Simulation summary

Li3Te2 (space group P4mm, #99); DFT-PBEsol; calculated band gap: 0.00 eV
AgTlSe2O8 (space group C2/m, #12); WC; calculated band gap: 0.18 eV
Zn5SeS3Te (space group Cm, #8); DD-r²SCANH; calculated band gap: 2.55 eV
Li9BiSb2 (space group Immm); HSE06@PBE; calculated band gap: 1.05 eV
Ba2ReH7 (space group Cm, #8); WC; calculated band gap: 1.30 eV
Nb4Ni4SiGe3 (space group I4mm, #107), +0.75% strain applied along the [110] axis; DFT (r2SCAN); calculated band gap: 0.00 eV
Ta2Tl (space group I4/mmm, #139); HISS; calculated band gap: 0.00 eV
Sn3Ge2Si3 (space group P3m1), at 1 GPa; hybrid DFT (HSE06); calculated band gap: 0.00 eV
In2GaAlSb4 (space group Amm2, #38); hybrid DFT (HSE06); calculated band gap: 0.57 eV
Ga2AlAs3 (space group P3m1, #156), under biaxial strain of +2.4% in the (0001) plane; hybrid DFT (HSE06); calculated band gap: 1.10 eV
ZnAlNO (space group Pca21, #29); AK13; calculated band gap: 3.38 eV
Al6PAs5 (space group P-4m2, #115); GW (G0W0 from r²SCAN); calculated band gap: 2.17 eV
EuMgZnAl (space group F-43m, #216), P = 1.5 GPa; LDA+U; calculated band gap: 0.00 eV
Cs2LiYI6 (space group Fm-3m, #225); DFT (r2SCAN); calculated band gap: 3.44 eV
rutile hafnium dioxide (space group P42/mnm, #136), under biaxial strain of +2% in the (001) plane; hybrid DFT (HSE06); calculated band gap: 5.47 eV; vs expt.: HfO2 (phase not stated): band gap 6.0 eV (gate dielectric)
ZnTl2 (space group I4/mcm), on the lattice of ZnIn2; WC; calculated band gap: 0.00 eV
Ti4IrZn (space group P4/mmm); hybrid DFT (HSE06); calculated band gap: 0.00 eV
LaNbO4 (space group I41/a), +1.6% biaxial strain in the (001) plane, other dimensions held; r²SCAN+SOC; calculated band gap: 4.63 eV; vs expt.: unstrained LaNbO4 (monoclinic fergusonite, C2/c): band gap 4.35 eV (powder, UV-vis diffuse reflectance)
BaSr2Ga3 (space group P-1, #2); hybrid DFT (HSE06); calculated band gap: 0.00 eV
MgZn2O3 (space group P-3m1, #164); hybrid DFT (HSE06); calculated band gap: 3.70 eV; vs expt.: MgZn2O3 (alloy, P63mc): band gap 3.99 eV (film, optical transmission)
In2Ga2PAs3 (space group P3m1, #156), +2.4% strain applied along the [0001] axis; vdW-DF2; calculated band gap: 0.00 eV
Hf4PtCu (space group P4/mmm); hybrid DFT (HSE06); calculated band gap: 0.00 eV
thortveitite-type Ca2As2O7 (space group C2/m); HISS; calculated band gap: 6.79 eV
V6GeSn5 (space group P3m1, #156); DFT (r2SCAN) (remark: doubtful); calculated band gap: 0.00 eV
Si7C (space group I-42m, #121), P = 10 GPa; GLLB-SC; calculated band gap: 0.62 eV
Co2WAl (space group P4/mmm); DFT (r2SCAN); calculated band gap: 0.00 eV
PtCdAgZn (space group P4mm); HSE03+SOC (remark: doubtful: it relaxed to a cell whose proportions differ from the given one's by over 8%); calculated band gap: 0.00 eV
AcScTeO6 (space group P312), +2% uniaxial strain along [0001], other dimensions held; revTPSS; calculated band gap: 3.10 eV
RbAgAsCl6 (space group C2); optB88-vdW; calculated band gap: 0.00 eV
LiVS3 (space group P1, #1); hybrid DFT (HSE06); calculated band gap: 1.86 eV
MgZrPdAg (space group F-43m, #216); hybrid DFT (HSE06); calculated band gap: 0.00 eV
MgCd4O5 (space group I4/m), +1% biaxial strain in the (100) plane; DFT (r2SCAN); calculated band gap: 0.51 eV